CV2 (P-3m1), +2% biaxial strain in the (11-20) plane, other dimensions held by HSE06 (remark: doubtful: the average over energy may be far from the value at the Fermi level itself, and can even change the other way) => density of states within about 0.2 eV of the Fermi energy 0.314 states/eV per atom
Zn6IrPt (P4/mmm, tetragonal) by SevenNet-l3i5 (machine-learned potential) => B0 141 GPa
Zn2Cd2S2SeTe (Aem2, orthorhombic) by PBEsol => photon energy at which the absorption coefficient reaches 10 μm⁻¹ 2.519 eV, reflectance at 589 nm 25.41 %, index of refraction n for 589 nm light 3.010, k (589 nm) 0.250, index of refraction n for 193 nm light 1.873, k (193 nm) 1.911
Zr2Sn3Se10 (C2/m, monoclinic), under uniaxial strain of -0.8% in the [010] direction by r2SCAN+D3(BJ) => calculated lowest direct bandgap 0.888 eV
LiOsBr6 (R-3m, rhombohedral), at 1 gigapascals by r²SCAN => total magnetic moment per atom 0.4 μB/atom
Mg5Sc3 (Cmmm) by PET-OMAD-S (machine-learned potential) (remark: without LO-TO splitting) => highest Γ-point phonon frequency 259 cm-1
tetragonal zircon bismuth orthovanadate by LAK => atomic volume 15 Å^3/atom; vs experimental value: volume 14.63 Å³/atom (diffraction)
Zr4TaC5 (I4/m, tetragonal) by r²SCAN => density of states within about 0.2 eV of the Fermi energy 0.180 states/eV per atom, Voigt–Reuss–Hill shear modulus 191.7 GPa, VRH Young's modulus 458.8 GPa, stiffness matrix element C11 519.2 GPa, stiffness matrix element C12 123.4 GPa, stiffness matrix element C13 114.5 GPa
Zr2Nb3CrN6 (P3m1, trigonal) by OFR2 (remark: doubtful: it includes the strain energy of another functional's geometry) => E_form -1.4 eV per atom
In2MnZnF6 (Fm-3m), -3% uniaxial strain along [110], other dimensions held by N12 => largest local magnetic moment (spin contribution) 4.507 Bohr magnetons
TaNb9 (P4/mmm, tetragonal), +2% (001) biaxial strain, out-of-plane dimension fixed by PBEsol => calculated bandgap energy 0.0 eV
Ba2NiAg3Si2 (P3m1, trigonal), at 6 gigapascals by HSE06 => density of states within about 0.2 eV of the Fermi energy 0.308 states/eV per atom
carbon dioxide phase III by HSE06+D3 => atomic volume 15 Å^3/atom; vs experimental value: CO2 (Pa-3): volume 14.82 Å³/atom (150 K, diffraction)
Lu3ScGe4 (Cm), -2% biaxial strain in the (010) plane by HSE12 => calculated bandgap energy 0.0 eV
C18H16Cl2N4O2Te2 (P-1, triclinic) by rVV10 => E_form -0.2 eV per atom
Ti2N2Se (P63/mmc, hexagonal), in the unit cell of Hf2N2Se by HSE06 => density of states within about 0.2 eV of the Fermi energy 0.084 states/eV per atom
Rh3AgCu2Al2 (Pmmm, orthorhombic), under uniaxial strain of +0.8% in the [010] direction by PBEsol => atomic volume 13 Å^3/atom
SnPbGe4Si10 (Amm2, orthorhombic), biaxially strained by -0.75% in the (010) plane by r²SCAN => unit cell dimension a 7.943 Å, cell length b 8.026 Å, c-axis lattice parameter 11.17 Å, calculated density 4.185 g/cc, average distance from each atom to its closest neighbor 2.389 Å, smallest first-neighbour distance of lead 2.601 Å
In3Ga4AlSb8 (Pm, monoclinic) by TASK => photon energy at which the absorption coefficient reaches 10 μm⁻¹ 2.083 eV, reflectance at 589 nm 34.54 %, index of refraction n for 589 nm light 3.784, k (589 nm) 0.485, index of refraction n for 193 nm light 1.195, k (193 nm) 2.452
Cu2CdHfSe4 (Fmm2) by HSE06 => calculated bandgap energy 2.0 eV
Sn2HfBr8 (C2/m) by HSE06 => calculated lowest direct bandgap 3.167 eV
antiperovskite Sr3GeO (Pnma, orthorhombic), biaxially strained by -0.75% in the (001) plane by sX-LDA => calculated lowest direct bandgap 0.415 eV
MgCdSe2 (P4/mmm, tetragonal) by r²SCAN => density of states within about 0.2 eV of the Fermi energy 0.062 states/eV per atom
VPt8 (I4/mmm, tetragonal) by LDA (remark: doubtful: it includes the strain energy of another functional's geometry) => E_form -0.3 eV per atom